According to DFT (r2SCAN), SrAgGe (space group P6₃/mmc, #194) (NM calculation) has a volume per atom of 25.9 A^3/atom.

According to DFT (PBE), NiSi3P4 (space group Fmm2) has a formation enthalpy of -0.23 eV/atom.

At the DFT (PBE) level, silica (SiO₂) (space group I-43m, #217) shows a ρ of 1.72 g/cm³, a decomposition energy ΔEd (compound minus competing phases) of 6 meV/atom and a cohesive energy per atom of 6.38 eV/atom. Experiment gives SiO2 (phase not stated) a cohesive energy of 433 kcal/mol. Experiment gives SiO2 (α) a density of 2.6 g/cm³.

According to hybrid DFT (HSE06), CsVTe₂ (space group C2/c, #15) has a theoretical VBM–CBM gap of 0.63 eV.

At the hybrid DFT (HSE06) level, lead hafnate (PbHfO₃) (space group R3c, #161) shows a theoretical smallest valence-to-conduction band separation at the same k-point of 4.08 eV. Measurements on PbHfO3 (perovskite, Pbam) find a band gap of 3.4 eV (optical measurement).

According to LAK, Na₂Be₄SiP₂ (space group I4/mmm, #139) has a volume per atom of 14.5 A^3/atom.

At the DFT (r2SCAN) level, AuGaBi (space group Cmce, #64) shows a theoretical VBM–CBM gap of 0.00 eV.

According to r²SCAN+rVV10, As₄OS₃·H₂O (space group P1, #1) has a formation enthalpy of -0.53 eV/atom.

At the DFT (r2SCAN) level, UCu₂Si₂ (space group I4/mmm, #139) shows a volume per atom of 15.9 A^3/atom. In experiments on UCu2Si2 (I4/mmm), the volume is 15.75 Å³/atom (diffraction).

According to DFT (PBE), HgF2 (space group P4/nmm) has a net magnetization of 0.00 μ_B/atom.

At the DFT (r2SCAN) level, AgFe₃Se₅ (space group C222₁, #20) shows a formation enthalpy of -0.31 eV/atom.

According to DFT (r2SCAN), K₂Zn₂W₃O₁₂ (space group C2, #5) has a formation enthalpy of -2.15 eV/atom.

According to r²SCAN+U, Ra₅Ni₅F₂₉ (space group P1, #1) has a ρ of 5.73 g/cm³ and a decomposition energy ΔEd (compound minus competing phases) of 22 meV/atom.

According to DFT (PBE), CaIn₂P₂ (space group P6₃/mmc, #194) has a formation enthalpy of -0.62 eV/atom.

According to DFT (r2SCAN), SrSi₆N₈ (space group Imm2, #44) has a formation enthalpy of -1.30 eV/atom.

According to DFT (r2SCAN), Co₂F₇ (space group P2₁, #4) has a net magnetization of 0.00 μ_B/atom.